Computed values

With vdW-DF2, we obtain for tetragonal Hf1 In1 N2 (No. 123) a mean atomic volume of 13.5 A^3/atom. Calculations on rhombohedral S1 Sb1 Sc2 (No. 160) with DFT (LDA) yield a mean atomic volume of 20.4 A^3/atom. Calculations on hexagonal ordered Hf$_{1.5}$Zr$_{0.5}$CN (No. 187) with DFT (LDA) yield a mean atomic volume of 11.7 A^3/atom. Calculations on triclinic As1 F4 O4 Sb3 (No. 1) with r²SCAN+D3(BJ) yield a mean atomic volume of 17.0 A^3/atom. With DFT-PBEsol, we obtain for monoclinic Ac2 Te6 Tl3 Y1 (No. 12) ((010)-plane biaxial strain: +1%) a mean atomic volume of 37.0 A^3/atom. Calculations on tetragonal Al3 Co1 Ni1 Ru1 (No. 99) ((001)-plane biaxial strain: -1%) with PET-OMat-S (machine-learned potential) yield a mean atomic volume of 12.3 A^3/atom. Calculations on Rb2MgICl3 (Immm) with DFT (LDA) yield a mean atomic volume of 31.9 A^3/atom. Calculations on orthorhombic Hf2 N2 S1 (No. 71) (-1.2% axial strain in the [010] direction) with DFT-PBEsol yield a mean atomic volume of 16.3 A^3/atom. Calculations on Co9AlGa2 (Immm) with DFT-PBEsol yield a mean atomic volume of 11.0 A^3/atom. Calculations on cubic ruthenium ditelluride with PET-OMAD-S (machine-learned potential) yield a mean atomic volume of 21.8 A^3/atom. As measured, it has a volume of 21.75 Å³/atom (diffraction). Calculations on orthorhombic Cu2 I4 Rb1 Tl1 (No. 23) with DFT-r2SCAN yield a mean atomic volume of 39.1 A^3/atom. With GAM, we obtain for trigonal ordered In$_{0.5}$Ga$_{0.25}$Al$_{0.25}$P (No. 156) (under 6 GPa pressure) a mean atomic volume of 21.7 A^3/atom. With DFT-r2SCAN, we obtain for orthorhombic Al2 S2 Se2 Sr1 (No. 66) a mean atomic volume of 25.5 A^3/atom. Calculations on orthorhombic Cd2 Ir9 Mg1 (No. 44) with DFT-r2SCAN yield a mean atomic volume of 14.9 A^3/atom. With DFT-HSE06, we obtain for cubic perovskite strontium ferrate(IV) ((110)-plane biaxial strain: +1.5%) a mean atomic volume of 11.5 A^3/atom. With DFT-r2SCAN, we obtain for Li3AgCl4 (R3m) (+1% biaxial strain in the (0001) plane) a mean atomic volume of 22.1 A^3/atom. With DFT (LDA), we obtain for orthorhombic silver aluminium sulfide (No. 33) a mean atomic volume of 20.2 A^3/atom. Experiment gives AgAlS2 (P3m1) a volume of 18.14 Å³/atom (diffraction). With DFT-HSE06, we obtain for monoclinic ordered In$_{0.75}$Al$_{0.25}$N (No. 6) a mean atomic volume of 14.1 A^3/atom. With DFT-HSE06, we obtain for AuZn2Al (I-4m2) a mean atomic volume of 15.7 A^3/atom. Calculations on monoclinic Bi1 In2 Sb1 Se4 (No. 10) with PET-OMAD-S (machine-learned potential) yield a mean atomic volume of 26.8 A^3/atom. With DFT-PBEsol, we obtain for trigonal ordered Ga$_{0.25}$Al$_{0.75}$N (No. 156) (under 5 GPa pressure) a mean atomic volume of 10.4 A^3/atom. With PET-OMat-S+D3(BJ) (machine-learned potential), we obtain for zinc-blende ZnSe (F-43m) (+1.5% uniaxial strain along [110]) a mean atomic volume of 22.8 A^3/atom. Measurements on unstrained ZnSe (F-43m) find a volume of 22.76 Å³/atom (diffraction). Calculations on tetragonal Hf2 Mo1 Pd1 (No. 123) with DFT-PBEsol yield a mean atomic volume of 17.6 A^3/atom. Calculations on monoclinic Ge1 O6 Se2 (No. 14) ((100)-plane biaxial strain: -1%) with DFT-r2SCAN yield a mean atomic volume of 13.9 A^3/atom.